At the PBEsol level, Ni3 Pt3 Ti2 (Pmmm) (-1% [010] uniaxial strain) (remark: doubtful: the average over energy may be far from the value at the Fermi level itself, and can even change the other way) shows a density of states N(E) averaged over approximately EF ± 0.2 eV of 0.333 states/eV per atom. According to HSE06, Zn2Si (Fm-3m) has a density of states N(E) averaged over approximately EF ± 0.2 eV of 0.152 states/eV per atom and a mean Fermi speed of 11.25 10⁵ m/s. According to r2SCAN, rhombohedral dichromium triselenide has a density of states N(E) averaged over approximately EF ± 0.2 eV of 0.078 states/eV per atom, a spin polarisation near the Fermi level of 91.09 % and a largest local spin magnetic moment μ_spin of 3.161 μB. Measurements on it find an ordered moment of 2.6 μB (for Cr, 6.5 K, quoted from the magnetic structure study of Adachi et al.). At the AM05 level, Hf3 In2 Ta3 (I4mm) shows a density of states N(E) averaged over approximately EF ± 0.2 eV of 0.736 states/eV per atom. According to HSE06, Cd1 Hg2 Mg1 Se4 (P4mm) has a density of states N(E) averaged over approximately EF ± 0.2 eV of 0.204 states/eV per atom. At the PBEsol level, CaIr2In2 (I4/mmm) (+2% uniaxial strain along [001]) shows a density of states N(E) averaged over approximately EF ± 0.2 eV of 0.456 states/eV per atom, a total energy per atom referenced to zero strain of 2.236 meV per atom and a uniaxial stress σ (positive in tension) of 1.633 GPa. At the r2SCAN level, Co2 Fe1 Pt5 (Cmmm) shows a density of states N(E) averaged over approximately EF ± 0.2 eV of 0.643 states/eV per atom, a spin polarisation near the Fermi level of -42.16 % and a largest local spin magnetic moment μ_spin of 3.423 μB. According to PBEsol, Au1 Pd3 Ti4 (Pm) has a density of states N(E) averaged over approximately EF ± 0.2 eV of 1.366 states/eV per atom, a spin polarisation near the Fermi level of 13.72 % and a largest local spin magnetic moment μ_spin of 0.150 μB. According to WC, Fe7 Pd1 (I4/mmm) has a density of states N(E) averaged over approximately EF ± 0.2 eV of 0.654 states/eV per atom, a spin polarisation near the Fermi level of -53.99 % and a largest local spin magnetic moment μ_spin of 2.732 μB. According to LDA, Ba1 Ir1 O6 Si1 (P312) (shear strain of +4.5% between the [0001] and [11-20] directions) has a density of states N(E) averaged over approximately EF ± 0.2 eV of 0.761 states/eV per atom, a spin polarisation near the Fermi level of 14.36 % and a largest local spin magnetic moment μ_spin of 0.340 μB. According to OFR2, Al1 Ga1 N2 Ti4 (P-6m2) has a density of states N(E) averaged over approximately EF ± 0.2 eV of 0.425 states/eV per atom. At the rev-vdW-DF2 level, Nb1 Pt1 Ta1 (Fmmm) shows a density of states N(E) averaged over approximately EF ± 0.2 eV of 0.872 states/eV per atom. According to PBEsol, Co2 Mo3 Pt3 (Pmm2) (shear strain of +3% between the [001] and [100] directions) has a density of states N(E) averaged over approximately EF ± 0.2 eV of 0.989 states/eV per atom, a spin polarisation near the Fermi level of -20.19 %, a largest local spin magnetic moment μ_spin of 1.399 μB, a total energy per atom referenced to zero strain of 4.416 meV per atom and a shear stress of 3.376 GPa. At the r2SCAN level, Ba1 Fe1 O5 Sr2 (Immm) (without spin polarization) shows a density of states N(E) averaged over approximately EF ± 0.2 eV of 0.793 states/eV per atom and an E − EFM (reference started ferromagnetic) of 1154 meV per Fe atom. At the r2SCAN level, Pt1 Y3 (Cmcm) (external pressure of 6 GPa) shows a density of states N(E) averaged over approximately EF ± 0.2 eV of 1.104 states/eV per atom. At the WC level, C2 Hf1 Ta1 (R-3m) (-3% equibiaxial strain in (10-10)) shows a density of states N(E) averaged over approximately EF ± 0.2 eV of 0.267 states/eV per atom and a mean Fermi speed of 7.413 10⁵ m/s.